Crystal	Space group	Theory	V/N [Å³ per atom]	measured
BiCsF6	R-3, No. 148	r2SCAN	18.7	volume = 18.78 Å³/atom (diffraction)
Cs3Pb4Rb	Cmcm, No. 63	r2SCAN	51.4	-
CsK2P	Fm-3m	r2SCAN	33.4	-
Ba4FeO5	Cmcm, No. 63	PBE+U	20.1	-